First-principles data

PBE predicts that the (010) facet of Cd2HgS2Se [Cm] (slab thickness = 8.3 Å) has a calculated band gap of 1.48 eV.
GW (G0W0@PBEsol) predicts that ordered Hf0.5Zr0.5Cl4 [P2] has a calculated band gap of 6.07 eV.
PBEsol gives the (110) surface of zinc-blende InP [F-43m] (16.6 Å film) a calculated band gap of 0.97 eV. As measured, bulk InP (F-43m) has a band gap of 1.35 eV (300 K).
LDA gives a nanosheet of ordered Hf0.75Zr0.25Se2 [C2/m] (2 monolayers) a calculated band gap of 0.40 eV.
r²SCAN+rVV10 gives a nanosheet of 3R-indium monoselenide (3 monolayers) a calculated band gap of 1.17 eV. As measured, InSe (R3m) has a band gap of 1.62 eV (nanostructure, 4 layers, 300 K, Photoluminescence).
HSE06@PBE predicts that the (100) surface of HfZrO4 [Pmmn] (3.6 Å film) has a calculated band gap of 5.53 eV.
PBE0@PBE predicts that α-quartz beryllium fluoride has a calculated band gap of 11.65 eV.
HSE06@PBE gives the (010) surface of AlTaO4 [Pbcn] (5.6 Å film) a calculated band gap of 6.32 eV.
PBE0@PBE predicts that the (110) facet of B3 zinc oxide (slab thickness = 8.2 Å) has a calculated band gap of 3.56 eV. As measured, bulk ZnO (zinc blende, F-43m) has a band gap of 3.27 eV.
HSE06@PBE predicts that SnPbGe2Se4 [Pm] has a calculated band gap of 1.12 eV.
PBE gives the (0001) facet of hcp copper (slab thickness = 8.4 Å) a calculated band gap of 0.00 eV. In the lab, bulk Cu (Fm-3m) shows a band gap of 0 eV (a metal, no gap).
r2SCAN gives IrCu5Al4 [C2/m] a calculated band gap of 0.00 eV.
LDA predicts that GaAl5As6 [Pmm2] has a calculated band gap of 1.25 eV.
SCAN predicts that a sheet of WMoS2Te2 [Cm] (1 layer) has a calculated band gap of 1.39 eV.
r²SCANh predicts that ordered Cd0.2Mg0.3Hg0.5S0.8Te0.1Se0.1 [Pm] (remark: doubtful: the step to a band edge, which was taken from another method's bands, may not hold here) has a calculated band gap of 0.27 eV.
r2SCAN gives the (010) facet of HfTiN [Cmmm] (slab thickness = 7.5 Å) a calculated band gap of 0.00 eV.